First-principles data

In experiments on ZrO2 (monoclinic, P21/c), the highest zone-centre phonon is 757 cm⁻¹ (highest Raman-active mode, Raman spectroscopy). Calculations on cubic zirconium oxide with LDA (remark: without LO-TO splitting) yield a highest zone-center phonon of 581 cm-1.

Calculations on Ca₃SeC₃ (No. 187) (uniaxially strained by -1.5% along [0001]) with SG4 (remark: without LO-TO splitting) yield a highest zone-center phonon of 1732 cm-1.

With PET-OMAD-S (machine-learned potential), we obtain for ordered Sn₀.₂₅Si₀.₂₅Ge₀.₅ (No. 6) (uniaxially strained by +1% along [010]) (remark: without LO-TO splitting) a highest zone-center phonon of 369 cm-1.

As measured, InP (F-43m) has a highest zone-centre phonon of 304 cm⁻¹ (at room temperature, by Raman scattering, on a single crystal). Calculations on rock-salt indium(III) phosphide (No. 225) (uniaxially strained by -2.25% along [111]) with HSE06 (remark: without LO-TO splitting) yield a highest zone-center phonon of 158 cm-1.

With MACE-MPA-0 (machine-learned potential), we obtain for Sn₅S₂SeTe₂ (No. 12) (remark: without LO-TO splitting) a highest zone-center phonon of 162 cm-1.

With HSE06, we obtain for ThSeF₂ (No. 59) (remark: without LO-TO splitting) a highest zone-center phonon of 399 cm-1.

With HSE06, we obtain for K2NiF4-type C2S (+2% (100) biaxial strain) (remark: without LO-TO splitting) a highest zone-center phonon of 782 cm-1.

Calculations on strontium hafnate (No. 63) (+3% (001) biaxial strain) with r2SCAN (remark: without LO-TO splitting) yield a highest zone-center phonon of 737 cm-1.

Experimentally, unstrained V2O5 (Pmmn) has a highest zone-centre phonon of 992 cm⁻¹ (Raman spectroscopy). With PBEsol, we obtain for α-V2O5 (Pmmn) (+3% biaxial strain in the (100) plane) (remark: without LO-TO splitting) a highest zone-center phonon of 1038 cm-1.

With SevenNet-0 (machine-learned potential), we obtain for MnCo4Ga3 (R-3m) (-3.6% biaxial strain in the (0001) plane, other dimensions held) (remark: without LO-TO splitting) a highest zone-center phonon of 267 cm-1.

With HISS, we obtain for Na₄Fr₄Te₃Se (No. 107) (remark: without LO-TO splitting) a highest zone-center phonon of 186 cm-1.

With GAM, we obtain for SnHgAgCuS₄ (No. 82) (remark: without LO-TO splitting) a highest zone-center phonon of 306 cm-1.